Sm2SbN in P4/nmm | the Hubbard-I limit (on PBEsol, with multiplets scaled to measurement) | position of the empty 4f level relative to EF: 2.13 eV | Ln valence from DFT+Hubbard-I: 3